Computed values

AlGa3NAs3 in Pmm2 by r2SCAN -> calculated band-gap energy 0.27 eV
BaBi2Nb2O9 in I4/mmm by HSE06+D3(BJ) -> calculated band-gap energy 2.84 eV [measured: band gap 3.3 eV (powder, UV-visible absorption edge)]
In3ZnCo8Mn4 in Pm-3m by HSE06 -> calculated band-gap energy 0.00 eV
Ag4In4Se5S3 in P1, +2% biaxial strain in the (001) plane, other dimensions held by sX-LDA -> calculated band-gap energy 1.10 eV
Zn2Cd2STe3 in R3m, on the lattice of Mg2Zn2STe3 by r2SCAN -> calculated band-gap energy 0.53 eV
ReWS2Te2 in Cm, at 6 GPa by HISS -> calculated band-gap energy 0.00 eV
InB4N2P3 in R3m by vdW-DF -> calculated band-gap energy 0.00 eV
V2ZrSe6 in P-31m by r2SCAN+D3(BJ) -> calculated band-gap energy 0.00 eV